First-principles data

1. Fe2PtPd in No. 123, -3% (100) biaxial strain: PBE net magnetization 1.61 μB/atom
2. CoRuGeSi in No. 31: PBE net magnetization 0.18 μB/atom
3. CoBrCl, nanosheet, under an in-plane biaxial strain of +0.5%: PBEsol net magnetization 1.00 μB/atom
4. La2Co9Al16 in No. 71: PBE net magnetization 0.00 μB/atom
5. Sr2MgReO6 in No. 225: PBEsol net magnetization 0.09 μB/atom
6. TiTaO4 in No. 65: PBEsol+U net magnetization 0.11 μB/atom
7. CoNi2Cu3 in No. 47, -3% strain along the [010] axis, no transverse cell relaxation: LDA (VWN) net magnetization 0.43 μB/atom
8. L11 PtCo: PBE (remark: not the ground state) net magnetization 0.00 μB/atom [experiment: PtCo (CuAu type, P4/mmm): saturation moment per atom 1 μB (0 K, ordered state)]
9. PrPd2Sb2 in No. 139: PBE net magnetization 0.47 μB/atom
10. Sc2Cr4Si5 in No. 72: PBE net magnetization 0.11 μB/atom
11. MoVP2F2 in No. 187: r2SCAN+rVV10 net magnetization 0.11 μB/atom
12. MnFePtNi in No. 47, +2.4% (001) biaxial strain: LDA net magnetization 0.00 μB/atom
13. HfCrN2 in No. 164: PBEsol net magnetization 0.60 μB/atom
14. dimanganese silicate in No. 227: PBEsol (remark: not the ground state) net magnetization 1.40 μB/atom
15. MnCoPt6 in No. 123: revTPSS net magnetization 0.92 μB/atom
16. CrTiCN in Pm: r2SCAN net magnetization 0.00 μB/atom
17. iron palladium in No. 166, ↑↓↑↓ spin stacking of (10-11) planes: PBEsol net magnetization 0.00 μB/atom [experiment: Fe0.5Pd0.5 (alloy, Fm-3m): saturation moment per atom 1.604 μB]
18. TaCrN2 in P-3m1, on the lattice of TaMoN2: PBE net magnetization 0.35 μB/atom
19. VPt3BSi3 in P63/m: PBE net magnetization 0.18 μB/atom
20. MnFeCoNi5 in No. 25, +1% (001) biaxial strain: PBEsol net magnetization 1.30 μB/atom
21. CuZnSi2O6 in No. 146: PBEsol net magnetization 0.10 μB/atom
22. Fe2Co3Ag3 in No. 99, [001] axis strained uniaxially by +1.5%: LDA net magnetization 1.22 μB/atom
23. ReMn5Pt2 in P4/mmm, +3% biaxial strain in the (001) plane: LDA net magnetization 0.46 μB/atom
24. Y3Cr13B2 in P6/mmm: PBE net magnetization 0.00 μB/atom
25. CuCrSiO4 in No. 62: PBE+U net magnetization 0.43 μB/atom
26. Fe3CoB4 in Pm, +2% uniaxial strain along [001]: r2SCAN net magnetization 0.67 μB/atom
27. MnAu in No. 12, -0.5% (100) biaxial strain: PBEsol net magnetization 0.00 μB/atom
28. FeZnSSe in Cm, +2.4% biaxial strain in the (001) plane, other dimensions held: PBE net magnetization 0.00 μB/atom
29. H2MnO2, nanosheet, under an in-plane biaxial strain of +2%: PW91 net magnetization 1.00 μB/atom
30. LiCo2O4 in Imma: HSE03 (remark: not the ground state) net magnetization 0.71 μB/atom
31. antiperovskite Fe3RhN: PBEsol net magnetization 1.60 μB/atom [experiment: net moment 1.66 μB/atom (from the saturation magnetisation)]
32. CrNbN2 in P-6m2, spins alternating (0001) planes: PBE net magnetization 0.00 μB/atom